First-principles data

a search for surface states (r2SCAN+rVV10) run on InSiS3 (P-31m) finished: computed surface electronic gap from a semilocal exchange-correlation functional = 1.62 eV
r2SCAN run on Pt5Pr(11-21) (P6/mmm) finished: vacuum work function = 4.69 eV
r2SCAN+rVV10 run on MnIn31Te16S32 (Cm) finished: density = 4.50 g/cm3, energy relative to the most stable decomposition products = 53 meV/atom, E_coh per atom = 3.41 eV atom⁻¹
RPBE run on CuTeSe(100) (P213) finished: vacuum work function = 4.78 eV
r2SCAN run on Ti2F (R-3m) finished: computed band gap = 0.00 eV
r2SCAN+rVV10 run on BaLiSb (P63/mmc) finished: cell volume per atom = 31.6 A^3/atom; vs lab value: volume 31.22 Å³/atom (293 K, diffraction)
PBEsol run on CoEr6Te2(010) (Amm2), NM calculation finished: surface formation energy = 0.81 J/m²
r2SCAN+rVV10 run on In7VSe20 (P1), (110) surface finished: surface formation energy = 0.20 J/m²
HSE06 run on MgAl2Se4 (I-4) finished: computed minimum direct band gap = 3.78 eV, computed band-gap energy (incl. SOC) = 3.65 eV
r2SCAN run on BaPt (P63/mmc) finished: G-modulus = 19 GPa, elastic modulus = 51 GPa
PBE0 run on Ti2Si2O7 (C2/m) finished: computed band gap = 3.96 eV
r2SCAN+rVV10 run on Ag8Cu8Zn8Sn7OsSe32 (I-4) finished: G-modulus = 20 GPa, elastic modulus = 54 GPa
the study of adsorption in HSE06+D4 (starting from r2SCAN's structures) run on tetragonal Mo2B(001) (I4/mcm) finished: H adsorption energy (HSE06+D4) = -1.21 eV, N adsorption energy (HSE06+D4) = -2.49 eV, difference in adsorption energies ΔE_ads(H) − ΔE_ads(N) from D4-corrected HSE06 = 1.28 eV
r2SCAN run on YFe4Ge2 (Pnnm) finished: cell volume per atom = 15.1 A^3/atom
r2SCAN run on Zr2V2C3 (C2/m) finished: density = 6.12 g/cm3, energy relative to the most stable decomposition products = 4 meV/atom, E_coh per atom = 7.04 eV atom⁻¹, electronic DOS g(E_F) = 0.40 per eV per atom
r2SCAN+rVV10, against HSE06's band edges run on MgTe (F-43m), chlorine interstitial finished: defect donor level below the conduction band edge = 2.48 eV, acceptor energy level E_A measured from the top of the valence band = 0.92 eV, deepest defect level measured from the nearest band edge = 0.92 eV
TDDFT on the F centre (PBE0, in an embedded cluster) run on MgK4F6 (R-3c) finished: TDDFT ⟨E_abs⟩ of the F center = 3.49 eV, F-centre excitation energy (lowest band component, TD-DFT) = 3.27 eV, TD-DFT splitting of the F-centre absorption band = 0.50 eV
r2SCAN+rVV10 run on CoNa4O3(11-1) (Cc) (remark: may be polar) finished: surface formation energy = 0.69 J/m²
r2SCAN run on Au15Ag20Ti (Pmm2) (remark: the magnetic order is undecided) finished: largest local moment = 1.15 μB, magnetisation μ_0M = 0.03 T, spin polarization ratio at the Fermi energy (absolute value) = 10 %
HSE06 run on Mo8TiCu15O32 (P1) finished: computed band gap = 1.54 eV
r2SCAN+rVV10 run on CuZr5Sb3 (P63/mcm) finished: mean formation energy of a set of vacancies = 1.81 eV
HSE06 run on O3-RhNaO2 finished: computed minimum direct band gap = 3.34 eV, computed band-gap energy (incl. SOC) = 3.23 eV; vs lab value: band gap 1.8 eV (298 K, UV-vis diffuse reflectance)
r2SCAN+U run on MoVO2 (Pc) finished: G-modulus = 66 GPa, elastic modulus = 174 GPa
the study of doping limits (r2SCAN+rVV10, against HSE06's band edges) run on cubic spinel In5AgS8 (F-43m) finished: n-type doping limit (E_CBM − E_F) = -0.71 eV, p-type doping limit relative to the valence band maximum = 0.70 eV